Computed values

PBEsol predicts that Au2Mn (space group Immm, orthorhombic) has a formation energy per atom of -0.06 eV/atom. HSE06 gives PbBaS2 (space group Pm, monoclinic) a calculated band gap Eg of 1.82 eV. r2SCAN predicts that Zr2AlC (space group R3m) has a lowest optical-branch frequency at the BZ center (negative for an imaginary mode) of 157.2 cm^-1. PBEsol predicts that Ag5Pd (space group Cmmm, orthorhombic) (+1.6% biaxial strain in the (100) plane) (remark: without LO-TO splitting) has a highest optical phonon frequency at Γ of 181 cm^-1. HSE06 predicts that Ti5Al (space group Cmmm) (remark: doubtful: it includes the strain energy of another functional's geometry) has a formation energy per atom of -0.14 eV/atom. HSE06+BSE gives orthorhombic silicon disulfide (space group Ibam, orthorhombic) (-2.25% uniaxial strain along [010], other dimensions held) a lowest direct exciton binding energy of 0.902 eV and a refractive index at 589 nm including excitonic effects of 2.254. HLE16 predicts that wurtzite MgTe (space group P63mc) (-3% uniaxial strain along [11-20]) has a mean electronic dielectric constant ε∞ of 4.322 and a long-wavelength index of refraction (isotropic average) of 2.079. HSE06 gives ordered Ge0.3Si0.7 (space group I-4m2, tetragonal) a lowest optical-branch frequency at the BZ center (negative for an imaginary mode) of 82.75 cm^-1. PET-MAD-S 1.6 (machine-learned potential) gives WVTi2N2 (space group P4mm, tetragonal) a c44 of 94.38 GPa, a νH of 0.329, a longitudinal sound speed in the polycrystalline material of 5.387 km/s, a transverse elastic wave velocity in the polycrystal of 2.721 km/s and a Debye temperature derived from elastic moduli of 398.5 K. OFR2 gives InCuSb (space group P4/nmm, tetragonal) (on the lattice of AuInSb) a DOS near EF (about ±0.2 eV) of 0.481 states/eV per atom. HSE06 gives AlW2 (space group I4/mmm, tetragonal) (on the lattice of V2Al) (remark: without LO-TO splitting) a highest optical phonon frequency at Γ of 394 cm^-1. r2SCAN+D3(BJ)-ATM gives VTa5 (space group P4/mmm, tetragonal) (-3% uniaxial strain along [110]) a DOS near EF (about ±0.2 eV) of 1.390 states/eV per atom, an elastic strain energy of 7.979 meV atom⁻¹ and an axial stress under uniaxial loading (tensile positive) of -4.882 GPa. PET-MAD-S 1.6 (machine-learned potential) predicts that RhCu5 (space group Cmmm) has a formation energy per atom of 0.01 eV/atom. rev-vdW-DF2 gives cubic mercuric fluoride (remark: without LO-TO splitting) a highest optical phonon frequency at Γ of 238 cm^-1. PBEsol gives VZnAgO4 (space group I-4, tetragonal) (+1.6% biaxial strain in the (100) plane) (remark: without LO-TO splitting) a highest optical phonon frequency at Γ of 825 cm^-1. HSE06 predicts that cesium hexafluorohafnate (Cs2HfF6) (space group Fm-3m, cubic) has a calculated band gap Eg of 9.30 eV. LDA gives Ga2In2PAs3 (space group R3m, rhombohedral) a volume per atom of 24.2 A^3/atom. HISS gives SnNd3N (space group Pm-3m, cubic) a highest spin moment of any atom of 3.010 Bohr magnetons. PBEsol gives HgMn3Te4 (space group Pm, monoclinic) (remark: not the ground state) a volume per atom of 31.2 A^3/atom. r2SCAN predicts that ilmenite-type NiTiO3 (remark: not the ground state) has a net magnetic moment μ of 0.40 μ_B/atom. Experiment gives it a saturation moment per atom of 0.446 μB (in a saturating field, 1.5 K, pulsed-field magnetisation). PBEsol predicts that ZnCd3SeTe3 (space group R3m, rhombohedral) has a calculated direct band gap of 0.380 eV. PBEsol gives ordered Cs0.2K0.8H (space group C2/m, monoclinic) (-0.5% biaxial strain in the (001) plane) a lowest optical-branch frequency at the BZ center (negative for an imaginary mode) of 46.39 cm^-1, a mean electronic dielectric constant ε∞ of 2.983 and a long-wavelength index of refraction (isotropic average) of 1.727. PET-OMAD-S+D3(BJ) (machine-learned potential) predicts that Mg3AsClI2 (space group Pm, monoclinic) has a Debye temperature derived from elastic moduli of 160.7 K. r2SCAN predicts that CoPt2Ni (space group P2/m) (+2.4% biaxial strain in the (001) plane, other dimensions held) has a DOS near EF (about ±0.2 eV) of 0.532 states/eV per atom, an avg. Fermi velocity vF of 4.977 10⁵ m/s, a DOS spin polarization near EF of -34.51 %, a highest spin moment of any atom of 2.143 Bohr magnetons, an elastic strain energy of 23.57 meV atom⁻¹ and a mean biaxial stress (tension positive) of 11.01 GPa.